crystal  symmetry  system  functional  result  experiment
HfWO4  Cmmm  -1.5% biaxial strain in the (001) plane  BLYP  volume per atom 12 Å3/atom  -
monoclinic SnTiS2Se2  C2/m, monoclinic  +2% uniaxial deformation along [010]  PBE+D3(BJ)  lattice parameter along the a axis 13.06 angstrom; b lattice parameter 3.651 angstrom; lattice parameter c 6.421 angstrom; crystal density 4.826 g cm⁻³; mean nearest-neighbour distance 2.534 angstrom; shortest S–X distance (X in the first shell) 2.466 angstrom  -
tetragonal PrAu2Al2 intermetallic  P4/nmm, tetragonal  (110)-plane biaxial strain: +1.5%  SevenNet-l3i5 (machine-learned potential)  energy relative to the unstrained structure 2.700 meV/atom; mean in-plane stress σ∥ (positive = tensile) 1.397 GPa  -
monoclinic titanium platinum sulfide (TiPtS4)  P2/m, monoclinic  -  PBE+D3(BJ)  frequency of the lowest Γ-point optical mode (negative values denote imaginary frequencies) -204.8 cm-1  -
NbPt2Se6  P-3m1  -  rev-vdW-DF2  lattice parameter along the a axis 3.678 angstrom; lattice parameter c 16.59 angstrom; crystal density 8.175 g cm⁻³; mean nearest-neighbour distance 2.560 angstrom; shortest Pt–X distance (X in the first shell) 2.513 angstrom; maximum first-shell bond length around platinum 2.519 angstrom  -
Li3Ge2  P4/mbm  -  PET-OMat-S (machine-learned potential)  frequency of the lowest Γ-point optical mode (negative values denote imaginary frequencies) 66.80 cm-1  -
In  Fm-3m  -  LDA  volume per atom 25 Å3/atom  In (I4/mmm): volume = 26.02 Å³/atom (diffraction)
trigonal hafnium tantalum molybdenum carbide (HfTaMoC3)  P-3m1, trigonal  -  r2SCAN  lattice parameter along the a axis 3.179 angstrom; lattice parameter c 15.48 angstrom; crystal density 12.05 g cm⁻³; mean nearest-neighbour distance 2.224 angstrom; shortest Ta–X distance (X in the first shell) 2.228 angstrom; maximum first-shell bond length around tantalum 2.235 angstrom  -
BaPbTi2O6  P4/mmm  -1% biaxial strain in the (110) plane  PBE  theoretical band gap Eg 1.9 eV  -
rhombohedral palladium hafnium oxide (PdHfO3)  R-3, rhombohedral  -  r2SCAN  near-Fermi-level density of states (DOS, window half-width ≈ 0.2 eV) 1.104 states/eV per atom  -
trigonal Ga3InSe3S  P3m1, trigonal  (0001)-plane biaxial strain: +1.2%  LDA  theoretical lowest direct bandgap 0.300 eV  -
monoclinic PdAg2Cu3Sn2 intermetallic  Pm, monoclinic  [100] axis strained by -2.4%, remaining dimensions unchanged  PBE  theoretical band gap Eg 0.0 eV  -
tetragonal iridium palladium germanide (IrPdGe)  P4/nmm, tetragonal  -  rSCAN  volume per atom 16 Å3/atom  -
rhombohedral hafnium titanium nitride (Hf3Ti2N5)  R-3m, rhombohedral  (0001)-plane biaxial strain: -0.8%  PBE  near-Fermi-level density of states (DOS, window half-width ≈ 0.2 eV) 0.397 states/eV per atom; energy relative to the unstrained structure 2.175 meV/atom; mean in-plane stress σ∥ (positive = tensile) -3.891 GPa  -
monoclinic Ti3TaSi3Ge  Pm, monoclinic  -  PBEsol  volume per atom 15 Å3/atom  -
tetragonal Al2GaPAs2  I-4m2, tetragonal  (001)-plane biaxial strain: +1%  GW (G0W0@PBE)  theoretical lowest direct bandgap 1.949 eV  -